Simulation summary

YSc₃O (P2₁/c, No. 14)
functional: r2SCAN meta-GGA
volume: 20.7 Å³/atom

PrIr4Ga (P6/mmm)
functional: r2SCAN meta-GGA
volume: 17.6 Å³/atom

Ti7C3 (R-3m)
functional: r2SCAN meta-GGA
volume: 13.7 Å³/atom

CaCdHf₂O₆ (Pmc2₁, No. 26)
functional: r2SCAN meta-GGA
volume: 12.6 Å³/atom

KC₉ (P6̄2m, No. 189)
functional: r2SCAN meta-GGA
volume: 12.9 Å³/atom

Ca₃ZnZr₂Ti₂O₁₂ (P4₂, No. 77)
functional: r2SCAN meta-GGA
volume: 11.7 Å³/atom

Hf₅Zr₃Ti (P6₃/mcm, No. 193)
functional: r2SCAN meta-GGA
volume: 21.8 Å³/atom

Na₂SrLa₂ZrTi₂O₁₁ (P4bm, No. 100)
functional: r2SCAN meta-GGA
volume: 13.4 Å³/atom

ZnCr₅S₆ (P3̄1m, No. 162)
functional: r2SCAN meta-GGA
volume: 16.1 Å³/atom

Sr9In3O2 (P-3m1)
functional: r2SCAN meta-GGA
volume: 31.6 Å³/atom

SrAlGeN₃ (P2₁, No. 4)
functional: r2SCAN meta-GGA
volume: 13.2 Å³/atom

Ti4Mn3Fe5 (P-6m2)
functional: r2SCAN meta-GGA
volume: 13.5 Å³/atom

MgVSiO₄ (Imma, No. 74)
functional: r2SCAN meta-GGA
volume: 9.7 Å³/atom

In₃Zr₄SnTe₄ (Pmmm, No. 47)
functional: r2SCAN meta-GGA
volume: 24.3 Å³/atom

spinel zinc indate
functional: r2SCAN meta-GGA
volume: 12.7 Å³/atom

Ca₄Hf₃GeO₁₂ (P1̄, No. 2)
functional: r2SCAN meta-GGA
volume: 12.1 Å³/atom

Hf₆IrSb₂ (P6̄2m, No. 189)
functional: r2SCAN meta-GGA
volume: 21.1 Å³/atom

Zr₂Ta₂GaB₆ (P3m1, No. 156)
functional: r2SCAN meta-GGA
volume: 11.3 Å³/atom

LuScO3 (R3c)
functional: r2SCAN meta-GGA
volume: 12.5 Å³/atom

TiTa8V (R-3m)
functional: r2SCAN meta-GGA
volume: 17.6 Å³/atom

Zr₁₈Mo₈B₃ (C2/m, No. 12)
functional: DFT (PBEsol)
volume: 18.7 Å³/atom

TiTaWGeC₂ (P6₃mc, No. 186)
functional: r2SCAN meta-GGA
volume: 12.5 Å³/atom

SrLaScSiO6 (F-43m)
functional: r2SCAN meta-GGA
volume: 11.4 Å³/atom

MnFe₆CoRhPt (P4mm, No. 99)
functional: r2SCAN meta-GGA
volume: 12.6 Å³/atom

LaY2BiTa2O12 (P2/c)
functional: DFT (PBEsol)
volume: 12.9 Å³/atom

NaSc₆Bi₃ (P4mm, No. 99)
functional: r2SCAN+rVV10
volume: 24.3 Å³/atom

Ta₈CoSi₃ (P4/nnc, No. 126)
functional: r2SCAN meta-GGA
volume: 15.9 Å³/atom

HfTa3Ni3Al5 (Cm)
functional: DFT (PBEsol)
volume: 14.4 Å³/atom

CsK₃SnGe₈ (I4mm, No. 107)
functional: r2SCANh
volume: 33.1 Å³/atom

L12 Ti3Al (Pm-3m)
functional: r2SCAN meta-GGA
volume: 16.6 Å³/atom
measured: Ti3Al (P63/mmc): volume 16.72 Å³/atom (300 K, diffraction)

TeO₃ (tellurium(VI) oxide) (P321, No. 150)
functional: r2SCAN+rVV10
volume: 11.0 Å³/atom
measured: TeO3 (R-3c): volume 11.27 Å³/atom (diffraction)

Ta2V4O9 (P-3c1)
functional: r2SCAN meta-GGA
volume: 11.0 Å³/atom